First-principles data

formula, space group, case, theory, remark, result, experimental value
Zr2Sn, "P63/mmc, hexagonal", -, MS0, doubtful, N(E) within ~0.2 eV of EF 0.338 states/eV per atom, -
HgSnS2, "P4/mmm, tetragonal", -, HISS+SOC, -, theoretical energy gap 0.00 eV, -
PdMn8, "I4/mmm, tetragonal", -, PBEsol, without LO-TO splitting, top zone-centre optical mode 325 cm-1, -
WMo2Ni, "I4/mmm, tetragonal", -, OFR2, -, theoretical energy gap 0.00 eV, -
HfSn4S6Se4, "P3m1, trigonal", -0.75% (0001) biaxial strain, HSE06+D3(BJ), -, theoretical energy gap 0.90 eV, -
TaIrGa5, "P4/mmm, tetragonal", -, PBEsol, -, cell volume per atom 16.2 Å³ per atom, -
RbMgSbCl6, "P312, trigonal", -, HSE06, -, formation energy per atom -1.53 eV per atom, -
fergusonite LuNbO4, C2/c, +2% biaxial strain in the (001) plane, r2SCAN, without LO-TO splitting, top zone-centre optical mode 802 cm-1, -
Sr2RuCdO6, "C2/m, monoclinic", -, r2SCAN, -, formation energy per atom -1.98 eV per atom, -
LiScNiSi, F-43m, -, mBEEF, -, formation energy per atom -0.64 eV per atom, -
L12 Pt3Ga, "Pm-3m, cubic", -, LDA, -, N(E) within ~0.2 eV of EF 0.639 states/eV per atom; avg. Fermi velocity vF 3.509 10⁵ m/s, -
omega-Nb, "P6/mmm, hexagonal", -, WC, -, cell volume per atom 17.9 Å³ per atom, Nb (Im-3m): volume 18.56 Å³/atom (diffraction)
Hf2Nb2CN2, "Imm2, orthorhombic", -, r2SCAN, -, room-temperature resistivity 41.2 μΩ cm, -
CoCu2Al3, C2/m, -, HSEsol, -, N(E) within ~0.4 eV of EF 0.266 states/eV per atom, -
Ti2MoSn, "P4/mmm, tetragonal", -, HSE06, -, theoretical energy gap 0.00 eV, -
Al4N2PAs, "I-4, tetragonal", -, HSE06, -, theoretical energy gap 1.96 eV, -